First-principles data

Q: What does r²SCAN+rVV10 give for β-NaFeO2?
A: The ΔEf is -1.81 eV per atom.
As measured, it has a formation enthalpy of -698.3 kJ/mol (orthorhombic, 298 K).

Task: estimate the GGA-PBE result for Cs5Ag2F8 (Immm).
Answer: ΔEf -2.12 eV per atom

Task: estimate the r²SCAN+rVV10 result for tetragonal LiNbN2 (I4_1md, #109).
Answer: ΔEf -1.16 eV per atom

Q: What does HSE give for triclinic NaMnF3 (P1, #1)?
A: The ΔEf is -2.88 eV per atom.

Q: What does r²SCAN give for tetragonal LaC2 (I4/mmm, #139)?
A: The ΔEf is -0.32 eV per atom.
Measurements on LaC2 (I4/mmm) find a formation enthalpy of -17 kcal/mol, or -0.246 eV/atom (298 K).

Task: estimate the r²SCAN result for cubic Ba2PdIrO6 (Fm-3m, #225).
Answer: ΔEf -1.71 eV per atom

Q: What does r²SCAN give for orthorhombic CuHgGaSe3 (C222_1, #20)?
A: The ΔEf is -0.45 eV per atom.

Q: What does r²SCAN give for monoclinic TcSb2O5 (C2/m, #12)?
A: The ΔEf is -1.39 eV per atom.

Q: What does r²SCAN+U give for tetragonal PuVO4 (I4_1/amd, #141)?
A: The ΔEf is -3.05 eV per atom.

Task: estimate the r²SCAN result for In2AlHTe4 (Cm).
Answer: ΔEf -0.38 eV per atom

Q: What does r²SCAN+U+rVV10 give for Rb2NaCrCl6 (Fm-3m)?
A: The ΔEf is -1.94 eV per atom.

Q: What does GGA-PBE give for cubic K2SiF6 (Fm-3m, #225)?
A: The ΔEf is -3.14 eV per atom.
As measured, it has a formation enthalpy of -2956 kJ/mol (298.15 K, National Bureau of Standards evaluated thermochemical data).

Task: estimate the r²SCAN result for rhombohedral SrReO3 (R-3c, #167).
Answer: ΔEf -2.31 eV per atom

Task: estimate the HSEsol result for trigonal Cs2InH3 (P-3m1, #164).
Answer: ΔEf -0.20 eV per atom

Q: What does r²SCAN give for DyCoO3 (Pnma)?
A: The ΔEf is -2.64 eV per atom.

Q: What does GGA-PBE give for tetragonal CaLa4As2Te (I4/mcm, #140)?
A: The ΔEf is -1.12 eV per atom.

Q: What does r²SCAN give for cubic Ti2CoCu3In2 (Pn-3m, #224)?
A: The ΔEf is -0.17 eV per atom.

Q: What does r²SCAN+U give for monoclinic ZnMnF5 (C2/c, #15)?
A: The ΔEf is -2.67 eV per atom.

Task: estimate the r²SCAN result for LaCoRuAs2 (Cccm).
Answer: ΔEf -0.79 eV per atom

Task: estimate the r²SCAN+U result for rhombohedral AlCr(BO3)2 (R-3, #148).
Answer: ΔEf -2.80 eV per atom

Task: estimate the r²SCAN result for Y6Ni9Zn14 (Fm-3m).
Answer: ΔEf -0.37 eV per atom

Q: What does r²SCAN give for hexagonal ScNiAl (P-62m, #189)?
A: The ΔEf is -0.64 eV per atom.

Q: What does r²SCAN+rVV10 give for orthorhombic SnTaS3 (Pnma, #62)?
A: The ΔEf is -0.88 eV per atom.

Task: estimate the r²SCAN result for PbCd2O4 (Pbam).
Answer: ΔEf -1.17 eV per atom